Cs₂Ge₂Cl₃Br₃ (space group P4mm)
functional: PBEsol
ρ: 3.997 g/cc
average distance from each atom to its closest neighbor: 2.814 Å
length of lattice vector a: 5.382 Å
lattice constant c: 10.86 Å
mean Ge-site bond distance (CN = 6): 2.701 Å

Li₃AgAuCl₅ (space group Imm2)
functional: PBE+D3(BJ)
ρ: 4.549 g/cc
average distance from each atom to its closest neighbor: 2.510 Å
length of lattice vector a: 3.651 Å
lattice parameter b: 5.029 Å
lattice constant c: 20.00 Å
average distance from the Cl site to the atoms in its nearest-neighbour shell: 2.544 Å

cubic Laves phase CaNi₂, under biaxial strain of +2.4% in the (001) plane
functional: PBE
ρ: 5.467 g/cc
average distance from each atom to its closest neighbor: 2.680 Å
minimum distance from Ni to its nearest neighbors: 2.548 Å
maximum first-shell Ni–neighbour separation r_max: 2.607 Å
relative change in the (001) interplanar spacing: -2.283 %

CeLiBi (space group F-43m)
functional: PBE
ρ: 7.419 g/cc
average distance from each atom to its closest neighbor: 2.958 Å
length of lattice vector a: 6.831 Å
mean Li-site bond distance (CN = 8): 2.958 Å

HfSnO₄ (space group P4̄m2)
functional: PBE
ρ: 8.585 g/cc
average distance from each atom to its closest neighbor: 2.054 Å
length of lattice vector a: 3.598 Å
lattice constant c: 5.396 Å
mean Sn-site bond distance (CN = 4): 2.060 Å

stishovite (SiO2) (space group P42/mnm)
functional: PBEsol
ρ: 4.227 g/cc
average distance from each atom to its closest neighbor: 1.768 Å
length of lattice vector a: 4.194 Å
lattice constant c: 2.683 Å
mean Si-site bond distance (CN = 6): 1.783 Å
experiment: density 4.3 g/cm³ (stishovite), a = 4.173, c = 2.672 Å (stishovite, quenched from high pressure, X-ray diffraction)

Hg₂Sn (space group Fm3̄m)
functional: PBEsol
ρ: 10.55 g/cc
average distance from each atom to its closest neighbor: 2.984 Å
length of lattice vector a: 6.892 Å
mean Hg-site bond distance (CN = 4): 2.984 Å

CoNi₃Si₈ (space group Pm3̄m), under biaxial strain of -0.8% in the (110) plane
functional: PBEsol
ρ: 5.020 g/cc
average distance from each atom to its closest neighbor: 2.298 Å
minimum distance from Co to its nearest neighbors: 2.289 Å
maximum first-shell Co–neighbour separation r_max: 2.300 Å
relative change in the (110) interplanar spacing: 0.577 %

B₂NAs (space group P6̄m2)
functional: rev-vdW-DF2
ρ: 3.434 g/cc
average distance from each atom to its closest neighbor: 1.765 Å
length of lattice vector a: 3.057 Å
lattice constant c: 6.605 Å
mean As-site bond distance (CN = 3): 1.765 Å

ordered TiSi₀.₅Ge₁.₅ (space group C222₁)
functional: r2SCAN
ρ: 6.154 g/cc
average distance from each atom to its closest neighbor: 2.583 Å
length of lattice vector a: 8.524 Å
lattice parameter b: 8.696 Å
lattice constant c: 4.975 Å

FeMn₂Ni (space group P4/mmm)
functional: PBE
remark: not the ground state; doubtful
ρ: 8.473 g/cc
average distance from each atom to its closest neighbor: 2.481 Å
length of lattice vector a: 2.481 Å
lattice constant c: 7.146 Å
mean Mn-site bond distance (CN = 12): 2.496 Å

Mn₆ZnSnC₂ (space group P4/mmm)
functional: PBEsol
ρ: 8.074 g/cc
average distance from each atom to its closest neighbor: 2.059 Å
length of lattice vector a: 3.808 Å
lattice constant c: 7.625 Å
mean Sn-site bond distance (CN = 12): 2.709 Å

O3-type sodium chromite
functional: r2SCAN
remark: not the ground state
ρ: 4.359 g/cc
average distance from each atom to its closest neighbor: 2.098 Å
length of lattice vector a: 2.989 Å
lattice constant c: 15.80 Å
mean Cr-site bond distance (CN = 6): 2.014 Å
experiment: a = 2.972, c = 15.965 Å (O3-type layered, 300 K, hexagonal setting, synchrotron powder XRD)

cubic SrTiO3 (space group Pm-3m), +2.4% biaxial strain in the (001) plane
functional: PBE
ρ: 4.813 g/cc
average distance from each atom to its closest neighbor: 2.145 Å
minimum distance from Ti to its nearest neighbors: 1.943 Å
maximum first-shell Ti–neighbour separation r_max: 2.018 Å
relative change in the (001) interplanar spacing: -1.381 %
experiment: unstrained SrTiO3 (Pm-3m): density 5.13 g/cm³ (synthetic)

magnesium telluride (MgTe) (space group Fm3̄m)
functional: PBE
ρ: 4.730 g/cc
average distance from each atom to its closest neighbor: 2.987 Å
length of lattice vector a: 5.975 Å
mean Te-site bond distance (CN = 6): 2.987 Å
experiment: MgTe (wurtzite, P63mc): density 3.85 g/cm³

ordered ZnS₀.₅Te₀.₅ (space group P3m1)
functional: PBEsol
ρ: 5.139 g/cc
average distance from each atom to its closest neighbor: 2.402 Å
length of lattice vector a: 4.038 Å
lattice constant c: 6.646 Å
mean Zn-site bond distance (CN = 4): 2.485 Å